Crystal; Symmetry; System; Method; Remark; Result; measured
SnGe2Si3N8; Pm; +2.4% biaxial strain in the (010) plane, other dimensions held; HSE06@PBE; -; calculated direct band gap 3.240 eV; -
NaInO2; R-3m; -; DFT (PBEsol); without LO-TO splitting; highest-frequency Γ mode without LO–TO splitting 533 cm⁻¹; -
Sn₃In; No. 225; under uniaxial strain of -0.8% in the [111] direction; DFT-LDA; -; calculated bandgap energy 0.0 eV; -
PbSiGe₂; No. 156; under 6 GPa pressure; DFT (PBEsol); -; atomic volume 25 Å^3/atom; -
cubic strontium difluoride; -; under 2 GPa pressure; PET-MAD-S 1.6 (machine-learned potential); -; atomic volume 16 Å^3/atom; SrF2 (Fm-3m) at ambient pressure: volume 15.54 Å³/atom (diffraction)
zinc-blende AlP; F-43m; +0.8% biaxial strain in the (001) plane; DFT-LDA; -; CBM effective mass 0.33 mₑ; -
t-hafnium(IV) oxide; -; +2% biaxial strain parallel to (001); DFT (PBEsol); -; orientationally averaged electronic relative permittivity εr,∞ 5.157; unstrained HfO2 (phase not stated): electronic permittivity 4 (refractive index squared)
α-elemental iron; -; -; DFT (PBE); -; magnetic moment 2.2 μB/atom; saturation moment per atom 2.2 μB (bcc)
Sn₂Li₇; No. 65; under uniaxial strain of +0.5% in the [010] direction; DFT (PBEsol); -; atomic volume 17 Å^3/atom; unstrained Sn2Li7 (Cmmm): volume 17.84 Å³/atom (diffraction)
HfPbO₂S; No. 123; -; DFT (PBEsol); doubtful; hole eff. mass (directional harmonic avg.) 0.277 mₑ; -
β-elemental tin; -; +0.5% biaxial strain parallel to (110); GFN1-xTB (tight binding); -; atomic volume 22 Å^3/atom; unstrained Sn (I41/amd): volume 27.06 Å³/atom (298 K, diffraction)
NaAgBr2; P4/mmm; -; BLYP; -; heat of formation -1.1 eV/atom; -
Al₃B₅Sb₈; No. 6; -; PBE+D3(BJ); -; "density 5.428 g/cm³; average nearest-neighbour interatomic distance 2.237 Å; unit-cell edge length a 6.818 Å; length of lattice vector b 3.660 Å; lattice parameter c 13.80 Å; β (conventional cell) 99.92 deg"; -
titanium(IV) oxide-II; -; -1.5% (001) biaxial strain, out-of-plane dimension fixed; Buckingham (force field); -; "strain energy Es 7.706 meV per atom; mean biaxial stress (tension positive) -8.538 GPa"; -
CrFeSiGe; No. 4; -; DFT (PBEsol); -; "unit-cell edge length a 4.583 Å; length of lattice vector b 4.542 Å; lattice parameter c 4.587 Å; density 7.255 g/cm³; average nearest-neighbour interatomic distance 2.312 Å; β (conventional cell) 91.22 deg"; -
Co₈Nb₃Ta; No. 160; -3% biaxial strain parallel to (0001); CHGNet 0.3.0 (machine-learned potential); -; "strain energy Es 18.68 meV per atom; mean biaxial stress (tension positive) -8.832 GPa"; -
NaRbH₂; No. 123; -; PBE0; -; calculated direct band gap 3.734 eV; -
YAg₂; No. 227; constrained to the Li₂Y lattice; DFT-LDA; -; calculated bandgap energy 0.0 eV; -
D023 hafnium trialuminide; -; +3% biaxial strain parallel to (110); r2SCAN meta-GGA; -; out-of-plane strain normal to (110) -0.904 %; -
BiAgF₄; No. 166; -; PET-MAD-S 1.6+D3(BJ) (machine-learned potential); -; "G_VRH 25.83 GPa; VRH-averaged elastic modulus E 69.17 GPa; elastic stiffness constant C11 132.0 GPa; elastic stiffness constant C12 62.36 GPa; elastic stiffness constant C13 49.13 GPa; elastic stiffness constant C33 83.12 GPa"; -
antiperovskite Co₃MgC; -; -; MACE-MPA-0 (machine-learned potential); -; "G_VRH 79.37 GPa; VRH-averaged elastic modulus E 205.5 GPa; elastic stiffness constant C11 301.4 GPa; elastic stiffness constant C12 99.39 GPa; elastic stiffness constant C44 67.49 GPa; Hill-averaged Poisson ratio 0.295"; -
Al₄Se₃Te₃; No. 10; -1% biaxial strain parallel to (001); PBE+D3(BJ); -; "longest Se–neighbour distance in the first coordination sphere 2.827 Å; out-of-plane strain normal to (001) 0.572 %"; -
LuCu4Al8; I4/mmm; +1% biaxial strain in the (001) plane; r2SCAN meta-GGA; -; atomic volume 15 Å^3/atom; -
Cu₂Sb₂Se₅; -; two-dimensional crystal; DFT (PBE); -; "unit-cell edge length a 3.892 Å; average nearest-neighbour interatomic distance 2.689 Å; out-of-plane distance between the outermost atoms 12.60 Å; shortest Cu–neighbor distance in the first coordination shell 2.610 Å; longest Cu–neighbour distance in the first coordination sphere 2.660 Å"; -